First-principles data

We ran r2SCAN on the (110) surface of Pt3Cd (Pm-3m) and found that its surface energy is 1.5 J/m². We ran r2SCAN on LiMg₄ScP₄O₁₆ (No. 2) and found that its density is 2.70 g/cm³, its energy above competing phases is 45 meV/atom and its cohesive energy is 5.61 eV/atom. When the Sc₅Li₃S₈(01-12) surface (No. 166) is calculated with r2SCAN, the surface energy is 0.6 J/m². We ran r2SCAN on Sr₂LiGe₃ (No. 58) and found that its shear modulus is 30 GPa and its Young's modulus is 74 GPa. When Sr2ZnGe2O7 (P-421m) is calculated with r²SCAN+rVV10, the shear modulus is 39 GPa and the Young's modulus is 102 GPa. We ran r2SCAN on the rocksalt yttrium monosulfide(100) surface (No. 225) and found that its adsorption energy of whole H2 in r2SCAN is -0.12 eV. We ran r2SCAN on Sc₁₇CaB₃₆ (No. 166) and found that its net magnetic moment is 0.0 μB per atom. When Mo (molybdenum) is calculated with r²SCAN+rVV10, the calculated band gap is 0.0 eV. When it is measured, the band gap is 0 eV (a metal, no gap).